DFT results

With r2SCAN+U, we obtain for Na2PbNiO4 in P2/c a bulk modulus of 105 GPa. With r2SCAN+rVV10, we obtain for Tl2ReTcS4 in P1 a shear modulus of 16 GPa and a Young's modulus of 42 GPa. Calculations on PrTbTe2 in R-3m with r2SCAN+rVV10 yield a width of the hyperbolic range of photon energy of 0.00 eV, a chroma C* of 33, a lightness L* of 56, a redness a* of 23, a yellowness b* of 24 and a least plasma energy over polarisations of 5.03 eV. Calculations on ordered Mg0.25Zn0.75S in P-43m with hybrid DFT (HSE06) yield a computed least direct gap of 3.58 eV. Experiment gives Mg0.25Zn0.75S (alloy, P63mc) a band gap of 3.95 eV (film, 300 K, optical transmission). Calculations on CuHgO2 in P2_1/c with r2SCAN+U yield a net moment of 0.00 μB per atom. With r2SCAN+rVV10, we obtain for ordered Rb0.75Li0.25Br in C2/m a density of 3.43 g/cm³, an energy above competing phases of 15 meV/atom and a cohesive energy of 3.17 eV/atom. Calculations on BeAlAsTe in P6_3mc with TASK yield a computed excess of the least direct gap over the band gap in TASK of 0.39 eV. Calculations on Sr9Mg4AgBi9 in Pmc2_1 (temperature: 300, mass of: Mg, mass: 112.4) with Boltzmann equation in r2SCAN+rVV10, with Mg's mass set to 112.4 yield a mean width of the phonons, as a share of their frequency, at 300 K by the Boltzmann equation in r2SCAN, with one element's mass changed of 2.58 %, a share of the lattice thermal conductivity that is tunnelling between modes at 300 K by the Boltzmann equation in r2SCAN, with one element's mass changed of 30.29 %, a share of the heat-carrying phonons' scattering that is by four-phonon collisions at 300 K by the Boltzmann equation in r2SCAN, with one element's mass changed of 8.9 % and a free path beyond which half of the heat is carried at 300 K by the Boltzmann equation in r2SCAN, with one element's mass changed of 20.6 nm.